Calculated properties

Task: estimate the rev-vdW-DF2 result for alpha-SnO in P4/nmm.
Answer: volume per atom 17.9 Å^3/atom
Experiment gives SnO (P4/nmm) a volume of 18.13 Å³/atom (296 K, diffraction).